DFT results

Experiment gives LiBeP (P4/nmm) a volume of 13.15 Å³/atom (diffraction). At the r²SCAN level, LiBeP [F-43m] shows a volume per atom of 12.9 A^3/atom.
At the r²SCAN level, AgFe2O4 (silver iron oxide) [P2/m, no. 10] shows a volume per atom of 12.8 A^3/atom.
According to r2SCAN+U, Mn3FeO4 (manganese iron oxide) [I222, no. 23] has a volume per atom of 13.0 A^3/atom.
At the r2SCAN+rVV10 level, Rb2RaMgBr6 (rubidium radium magnesium bromide) [Fm-3m, no. 225] shows a volume per atom of 39.0 A^3/atom.
At the GGA-PBE level, Li6NH3 [R-3, no. 148] shows a volume per atom of 10.9 A^3/atom.
According to r²SCAN, Cs2Rb2SeS3 [Pmm2, no. 25] has a volume per atom of 41.8 A^3/atom.
At the r²SCAN level, intermetallic NbNi2Be3 [P6/mmm, no. 191] shows a volume per atom of 10.5 A^3/atom.
According to r²SCAN, ZrTcP (zirconium technetium phosphide) [Pnma, no. 62] has a volume per atom of 15.6 A^3/atom.
According to GGA-PBE, intermetallic RbSrBi [P4/nmm, no. 129] has a volume per atom of 48.9 A^3/atom.
Experimentally, CaB6 (Pm-3m) has a volume of 10.17 Å³/atom (diffraction). According to r²SCAN, CaB6 (calcium boride) [Pm-3m, no. 221] has a volume per atom of 10.1 A^3/atom.
According to HSE, LiAu2Cl3 (lithium gold chloride) [C2221, no. 20] has a volume per atom of 27.3 A^3/atom.
At the r2SCAN+U level, WICl2 [Fdd2, no. 43] shows a volume per atom of 30.8 A^3/atom.
When MgH2 (P42/mnm) is measured, the volume is 10.27 Å³/atom (diffraction). According to r²SCAN, MgH2 (magnesium hydride) [Fd-3m, no. 227] has a volume per atom of 8.5 A^3/atom.
According to r²SCAN, intermetallic MgIn5 [P-3m1, no. 164] has a volume per atom of 25.0 A^3/atom.
At the r2SCAN+rVV10 level, Ti2Ta3HgF2 (titanium tantalum mercury fluoride) [Cm, no. 8] shows a volume per atom of 15.8 A^3/atom.
At the r²SCAN level, TlCuO3 (thallium copper oxide) [R3c, no. 161] shows a volume per atom of 11.0 A^3/atom.
According to HSE, NaLi(BH4)2 [P3m1, no. 156] has a volume per atom of 8.7 A^3/atom.
When KFeS2 (C2/c) is measured, the volume is 24.80 Å³/atom (diffraction). At the r²SCAN level, KFeS2 [R-3c] shows a volume per atom of 25.2 A^3/atom.
According to r2SCAN+rVV10, Rb2AsTe3 [P-1, no. 2] has a volume per atom of 39.8 A^3/atom.
According to r²SCAN, La3O3(BO3) [R-3] has a volume per atom of 15.8 A^3/atom.
According to r²SCAN, Li3TeF [Pm-3m, no. 221] has a volume per atom of 14.8 A^3/atom.
According to r²SCAN, WOs2Rh2 [P63/mmc] has a volume per atom of 14.2 A^3/atom.
In the lab, CoSO4 (Pnma) shows a volume of 11.45 Å³/atom (diffraction). According to r2SCAN+U, alpha-CoSO4 has a volume per atom of 11.2 A^3/atom.
At the r2SCAN+rVV10 level, BaMo2O7 (barium molybdenum oxide) [I4/mmm, no. 139] shows a volume per atom of 12.7 A^3/atom.